Calculated properties

According to PBEsol, monoclinic In₃Ga₄AlAs₈ (indium gallium aluminum arsenide) [Pm, monoclinic] has a volume of 24.7 Å³/atom.
According to r²SCAN, orthorhombic InAl₂B₂BiSb₄ [Imm2, orthorhombic] has a volume of 25.8 Å³/atom.
Measurements on LaFeO3 (Pnma) find a volume of 12.14 Å³/atom (275 K, diffraction). At the r²SCAN level, rhombohedral lanthanum ferrite (LaFeO₃) [R3̄c, rhombohedral] (↑↑ spin arrangement) (remark: doubtful) shows a volume of 12.2 Å³/atom.
Measurements on YAl3B4O12 (R32) at ambient pressure find a volume of 9.02 Å³/atom (diffraction). According to PET-OMat-S (machine-learned potential), YAB (YAl₃B₄O₁₂) [R32, rhombohedral] (pressurized to 4 GPa) has a volume of 9.0 Å³/atom.
At the PET-OMat-S (machine-learned potential) level, orthorhombic ZrNb₂Ti₃Ge₂Si [Amm2, orthorhombic] shows a volume of 16.9 Å³/atom.
According to r²SCAN, hexagonal TiV₂AlC₂ (titanium vanadium aluminum carbide) [P6₃/mmc, hexagonal] has a volume of 11.3 Å³/atom.
Experimentally, ZnV2O6 (C2) has a volume of 11.07 Å³/atom (diffraction). At the OFR2 level, orthorhombic zinc metavanadate (ZnV₂O₆) [Amm2, orthorhombic] shows a volume of 14.8 Å³/atom.
At the PBEsol level, tetragonal intermetallic LaPdAuSn₂ [P4/nmm, tetragonal] shows a volume of 22.8 Å³/atom.
When C10H4Br4N2 (Cc) is measured, the volume is 15.21 Å³/atom (110 K, diffraction). At the HSE06+D3(BJ) level, monoclinic C₁₀H₄Br₄N₂ [Cc, monoclinic] (remark: doubtful: the cell isn't fully relaxed) shows a volume of 15.2 Å³/atom.
At the HSE06 level, cubic intermetallic BaZrIrAl [F4̄3m, cubic] shows a volume of 20.4 Å³/atom.
At the PBEsol level, monoclinic TiWV₂C₄ (titanium tungsten vanadium carbide) [C2/m, monoclinic] shows a volume of 9.4 Å³/atom.
According to HSE06+D3, trigonal LuHBrI [P3m1, trigonal] has a volume of 24.0 Å³/atom.
In the lab, Li2Ge4O9 (Pca21) shows a volume of 11.36 Å³/atom (298 K, diffraction). At the HISS level, orthorhombic Li₂Ge₄O₉ [Pca2₁, orthorhombic] shows a volume of 11.4 Å³/atom.
At the PBEsol level, orthorhombic intermetallic Nb₆MoPd [Pmmm, orthorhombic] shows a volume of 16.9 Å³/atom.
At the PBEsol level, Ca2Ag2GaSn3 [Cm] (at 0.5 GPa) shows a volume of 22.9 Å³/atom.
In experiments on NbO2 (I41/a), the volume is 11.59 Å³/atom (diffraction). At the HISS level, tetragonal niobium dioxide (NbO₂) [I4₁/amd, tetragonal] shows a volume of 11.6 Å³/atom.